Calculated properties

- C15 ErPt2: optB88-vdW cell volume per atom 18.7 Å^3/atom [observed: volume = 18.11 Å³/atom (diffraction)]
- H3PO4 (space group P2_1/c, no. 14): r2SCANh cell volume per atom 10.0 Å^3/atom [observed: volume = 9.12 Å³/atom (295 K, diffraction)]
- kyawthuite (BiSbO4) (space group C2/c, no. 15): r2SCAN+D4 cell volume per atom 12.9 Å^3/atom [observed: volume = 12.86 Å³/atom (293 K, diffraction)]
- CaC2 (space group I4/mmm, no. 139): OFR2 cell volume per atom 15.4 Å^3/atom [observed: CaC2 (P-1): volume = 16.32 Å³/atom (diffraction)]
- dhcp La (space group P6_3/mmc, no. 194): PBE+D3 cell volume per atom 34.3 Å^3/atom [observed: volume = 37.42 Å³/atom (diffraction)]
- In6S7 (space group P2_1/m, no. 11): BLYP cell volume per atom 26.3 Å^3/atom [observed: volume = 22.86 Å³/atom (diffraction)]
- AgInTe2 (space group I-42d): revPBE+D3 cell volume per atom 33.0 Å^3/atom [observed: volume = 33.02 Å³/atom (diffraction)]
- cubic HgF2: r2SCAN+D3 cell volume per atom 14.1 Å^3/atom [observed: volume = 14.17 Å³/atom (diffraction)]